Computed values

| crystal | symmetry | case | method | remark | result | experimental value |
|---|---|---|---|---|---|---|
| tetragonal MgLa₆Al | P4/mmm | - | GGA-PBEsol | - | bulk elastic modulus 38 GPa | - |
| WMoSe₄ | - | isolated sheet, using the WMoS₄ cell parameters | HSE06@PBE | - | computed bandgap 1.91 eV | - |
| monoclinic SnWO₅ | Pm | - | GGA-PBE | - | hole effective mass mh* harmonically averaged over directions 2.117 mₑ | - |
| hexagonal Ti₂SiGe | P6̄m2 | -0.8% equibiaxial strain in (0001) | optB88-vdW | without LO-TO splitting | highest optical phonon frequency at Γ 387 cm-1 | - |
| rhombohedral CoNiTi₂O₆ | R3 | [11̄00], [112̄0] shear strain component = +4.5% | GGA-PBE | - | net magnetic moment μ 0.50 μB/atom | - |
| SnGeSi6 | P-42m | - | GFN1-xTB (tight binding) | - | cell volume per atom 23.3 Å3/atom | - |
| trigonal GeSi₂ | P3m1 | (112̄0) plane strained biaxially by -2.4%, remaining dimensions unchanged | mBJ | - | computed bandgap 0.89 eV | - |
| calcite-type InBO₃ | - | - | GGA-PBE | - | lattice parameter a 4.891 Å; c-axis length 15.75 Å; ρ 5.302 g/cm^3; ⟨dNN⟩ 1.548 Å | a = 4.78, c = 15.49 Å (G0_1 (calcite type)) |
| monoclinic LuFeO₃ | Cc | - | PBE+U | - | net magnetic moment μ 0.00 μB/atom | LuFeO3 (orthoferrite, Pnma): saturation moment per atom 0.0108 μB (in a saturating field, weak ferromagnetic moment of canted antiferromagnet) |
| cubic WSiO₄ | F4̄3m | - | GGA-PBEsol | - | lowest zone-center optical phonon frequency (negative if imaginary) 66.92 cm-1 | - |
| rutile-type ZrO₂ | - | (100) plane strained biaxially by +2.4%, remaining dimensions unchanged | GGA-PBE | without LO-TO splitting | highest optical phonon frequency at Γ 699 cm-1 | unstrained ZrO2 (monoclinic, P21/c): highest zone-centre phonon 757 cm⁻¹ (highest Raman-active mode, Raman spectroscopy) |
| hexagonal MnPtGa | P6₃/mmc | -2.4% equibiaxial strain in (0001) | optB86b-vdW | - | net magnetic moment μ 1.13 μB/atom | MnPtGa (P63/mmc): net moment 1.1 μB/atom (saturated by a field of about 0.5 T along c, from 2 to 50 K, by magnetometry, on a single crystal) |
| B2NP | P3m1 | - | r2SCAN meta-GGA | - | computed min. direct gap 0.936 eV | - |
| trigonal Ti₂MoCN₂ | P3m1 | - | PET-MAD-S 1.6 (machine-learned potential) | - | bulk elastic modulus 269 GPa | - |
| α-NaFeO₂ | R3̄m | - | PET-OMat-S (machine-learned potential) | not the ground state | cell volume per atom 11.0 Å3/atom | NaFeO2 (Pna21): volume 13.60 Å³/atom (diffraction) |
| monoclinic CsTiV₂O₇ | P2/c | - | PBE+U | - | net magnetic moment μ 0.09 μB/atom | - |
| InAlPSb | R3m | +1% biaxial strain in the (0001) plane | DFT-LDA | - | lattice parameter a 4.229 Å; c-axis length 20.80 Å; ρ 4.556 g/cm^3; ⟨dNN⟩ 2.549 Å; shortest bond length from Al to its first coordination sphere 2.514 Å; maximum first-shell Al–neighbour separation r_max 2.638 Å | - |
| orthorhombic Ta₂W₃ | Fmmm | - | GGA-PBEsol | - | electronic density of states near the Fermi level (within about 0.2 eV) 0.547 states/eV per atom | - |
| hexagonal AlVO₂Se₂ | P6̄m2 | at 2 gigapascals | PBE+D3(BJ) | - | cell volume per atom 14.1 Å3/atom | - |
| rhombohedral GaSc₃O₆ | R3 | (0001) plane strained biaxially by +2%, remaining dimensions unchanged | r2SCAN meta-GGA | - | electron effective mass m* 1.91 mₑ | - |
| orthorhombic Ba₃HfTi₂O₉ | Cmmm | - | GGA-PBE | - | computed min. direct gap 2.166 eV | - |
| monoclinic Pb₈SeTe₇ | C2/m | uniaxial [010] strain of +0.8% | GGA-PBE | - | maximum first-shell Pb–neighbour separation r_max 3.311 Å; avg. transverse strain εT -0.244 % | - |
| MoNiP2 | P-3m1 | on the lattice of CrNiP2 | GGA-PBEsol | doubtful | Fermi-surface average of vF 5.154 10⁵ m/s | - |
| BiAlS3 | R3c | at 1.5 GPa | DFT-LDA | - | cell volume per atom 20.0 Å3/atom | - |